- MoV5 (Cmmm): HSE06 hybrid DFT average volume per atom 13.4 Å^3/atom
- PdPtLa2P2 (P-6m2), ε_biax = +1% in the (0001) plane: PET-OMat-S (machine-learned potential) average volume per atom 21.4 Å^3/atom
- Al2BP2As (I-4m2), +1% uniaxial strain parallel to [100]: GGA-PBEsol average volume per atom 18.1 Å^3/atom
- Au9Pt2Ni (C2/m), ε_biax = +3% in the (001) plane: PET-OMat-S (machine-learned potential) average volume per atom 17.2 Å^3/atom
- PdPtFe2 (P4/mmm), ε_biax = +0.8% in the (001) plane: SevenNet-l3i5 (machine-learned potential) average volume per atom 14.1 Å^3/atom
- In3AuAs2Te2 (P-4m2): PET-OMat-S (machine-learned potential) average volume per atom 32.0 Å^3/atom
- Y2LaNC2 (P-3m1), ε_biax = +2% in the (0001) plane: r2SCAN-L average volume per atom 17.4 Å^3/atom
- aluminum orthophosphate (Cmmm): r2SCAN meta-GGA average volume per atom 8.0 Å^3/atom; vs experiment: AlPO4 (P3121): volume 12.89 Å³/atom (diffraction)
- ordered Cs0.5K1.5Te (P-4m2): PET-MAD-S 1.6 (machine-learned potential) average volume per atom 49.0 Å^3/atom
- Hf4N (Pm-3m), -1.5% uniaxial strain parallel to [001]: HSE03 average volume per atom 18.2 Å^3/atom
- Sc2Y4ZnMgN2 (I4/mmm): r2SCAN meta-GGA average volume per atom 20.8 Å^3/atom
- Zr4As3PTe2Se2 (P1): HSE06 hybrid DFT average volume per atom 21.1 Å^3/atom